DFT results

Compound; Space group; Theory; Volume [Å³/atom]; measured
Ge1 Y2; No. 46; DFT-r2SCAN; 26.1; -
Cs1 S4 Ta1; No. 4; DFT-HSE06; 28.9; -
Cs1 Fe1 O2; No. 227; DFT-HSE06; 19.4; -
Fe1 Te2; No. 62; r2SCAN+rVV10; 21.5; Fe1 Te2 (Pnnm): volume = 21.44 Å³/atom (diffraction)
Ir1 Mg3 O6; No. 163; DFT-r2SCAN; 10.3; -
Rh1 Ta1 Zn1; No. 65; DFT-r2SCAN; 15.2; -
Zn2TeS; Cm; DFT-r2SCAN; 23.8; -
Al4 Ir3 Mn4; No. 123; DFT-r2SCAN; 14.6; -